Simulation summary

r2SCAN+rVV10 predicts that hexagonal ordered W0.75Mo0.25Se2 (space group P-6m2) (+2.4% biaxial strain in the (0001) plane) has an average volume per atom of 21.4 Å³/atom.
MS-B86bl predicts that MgZn2O3 (space group I4/mmm) (+1.6% biaxial strain in the (001) plane) has an average volume per atom of 10.1 Å³/atom.
DFT (PBEsol) predicts that triclinic AgSO4 (space group P-1) has an average volume per atom of 14.0 Å³/atom.
DFT (PBEsol) predicts that orthorhombic AuPdSn (space group Imm2) has an average volume per atom of 19.2 Å³/atom.
DFT-LDA predicts that orthorhombic ordered GaP0.8Sb0.2 (space group Imm2) (+1% biaxial strain in the (100) plane) has an average volume per atom of 21.4 Å³/atom.
DFT (PBEsol) predicts that Cs2HgCl (space group Cmcm) has an average volume per atom of 45.2 Å³/atom.
rVV10 gives trigonal Pt3SSe2Te3 (space group P3m1) an average volume per atom of 23.6 Å³/atom.
SevenNet-0 (machine-learned potential) gives orthorhombic Al2SiO5 (space group Pnnm) an average volume per atom of 11.0 Å³/atom. In experiments on Al2SiO5 (Pnnm), the volume is 10.71 Å³/atom (295 K, diffraction).
PET-OMAD-S (machine-learned potential) predicts that hexagonal Nb2MoAlC2 (space group P6_3mc) has an average volume per atom of 12.8 Å³/atom.
MS-B86bl gives tetragonal PbTiO3 (-2.4% uniaxial strain along [100]) an average volume per atom of 14.0 Å³/atom. In experiments on unstrained PbTiO3 (P4mm), the volume is 12.62 Å³/atom (298 K, diffraction).
r2SCAN meta-GGA predicts that 10H-SiC (space group P3m1) (+1% biaxial strain in the (10-10) plane) has an average volume per atom of 10.5 Å³/atom. When unstrained SiC (P3m1) is measured, the volume is 10.34 Å³/atom (diffraction).
HSE06 hybrid DFT predicts that rhombohedral ordered AlP0.5Sb0.5 (space group R3m) (+2.25% uniaxial strain along [0001]) has an average volume per atom of 25.0 Å³/atom.